Calculated properties

DFT-PBEsol gives wurtzite magnesia (P6$_{3}$mc, No. 186) a volume per atom of 11.8 Å³ per atom. In the lab, MgO (Fm-3m) shows a volume of 9.34 Å³/atom (diffraction). DFT-PBEsol predicts that CdBi2O6 (P-31m) has a volume per atom of 14.1 Å³ per atom. Experimentally, CdBi2O6 (P321) has a volume of 13.93 Å³/atom (diffraction). DFT (LDA) gives ordered Mg$_{0.5}$Cd$_{0.5}$Se (P-4m2, No. 115) a volume per atom of 26.3 Å³ per atom. DFT (LDA) gives B11 ZrAg (uniaxial strain ε = +1.2% along [110]) a volume per atom of 19.0 Å³ per atom. As measured, unstrained ZrAg (P4/nmm) has a volume of 19.85 Å³/atom (diffraction). RPBE predicts that barium hydride nitride (Ba$_{2}$NH) (R-3m, No. 166) (biaxial ε$_{∥}$ = +1%, (0001) plane) has a volume per atom of 25.9 Å³ per atom. In experiments on unstrained Ba2NH (R-3m), the volume is 23.97 Å³/atom (293 K, diffraction). DFT (r2SCAN) predicts that MgSc$_{2}$C$_{2}$ (P-3m1, No. 164) has a volume per atom of 13.4 Å³ per atom. DFT (LDA) gives MgCd$_{2}$S$_{3}$ (P3m1, No. 156) a volume per atom of 23.1 Å³ per atom. PET-OMAD-S (machine-learned potential) gives AlB2-type ZrB2 (P6/mmm) (at 7.5 GPa) a volume per atom of 9.8 Å³ per atom. In experiments on ZrB2 (P6/mmm) at ambient pressure, the volume is 10.18 Å³/atom (diffraction). DFT (LDA) gives cubic cadmium(II) selenide (F-43m, No. 216) (uniaxial strain ε = -2.4% along [001]) a volume per atom of 27.6 Å³ per atom. When unstrained CdSe (P63mc) is measured, the volume is 28.05 Å³/atom (diffraction). DFT-PBEsol gives Sc3BPb (Pm-3m) a volume per atom of 19.9 Å³ per atom. In experiments on it, the volume is 19.75 Å³/atom (diffraction). MACE-MPA-0 (machine-learned potential) predicts that beryllium (Be) (P6$_{3}$/mmc, No. 194) (under 10 GPa pressure) has a volume per atom of 7.4 Å³ per atom. When Be (P63/mmc) at ambient pressure is measured, the volume is 8.11 Å³/atom (diffraction). DFT (r2SCAN) predicts that Ruddlesden-Popper distrontium titanate (biaxial ε$_{∥}$ = -2%, (001) plane) has a volume per atom of 13.3 Å³ per atom. As measured, unstrained Sr2TiO4 (I4/mmm) has a volume of 13.58 Å³/atom (diffraction). DFT-PBEsol predicts that calcium difluoride (CaF$_{2}$) (Fm-3m, No. 225) (biaxial ε$_{∥}$ = -1%, (001) plane) has a volume per atom of 13.1 Å³ per atom. In experiments on unstrained CaF2 (Fm-3m), the volume is 13.59 Å³/atom (298 K, diffraction). SevenNet-l3i5 (machine-learned potential) predicts that C15 TaV$_{2}$ (under 6 GPa pressure) has a volume per atom of 14.7 Å³ per atom. Experimentally, TaV2 (Fd-3m) at ambient pressure has a volume of 15.29 Å³/atom (diffraction). DFT-PBEsol predicts that cubic barium tin oxide (under 5 GPa pressure) has a volume per atom of 13.6 Å³ per atom. Experiment gives BaSnO3 (Pm-3m) at ambient pressure a volume of 13.87 Å³/atom (diffraction). DFT-PBEsol gives AgAuI$_{2}$ (I4/mcm, No. 140) a volume per atom of 26.0 Å³ per atom.